{"formula": "YC₆", "sg": "Pm3̄m, cubic", "xc": "LDA", "ΔE_f [eV atom⁻¹]": 2.0}
{"formula": "wurtzite gallium nitride", "xc": "SevenNet-0 (machine-learned potential)", "ΔE_f [eV atom⁻¹]": -0.5, "expt.": "formation enthalpy = -0.54 eV/atom"}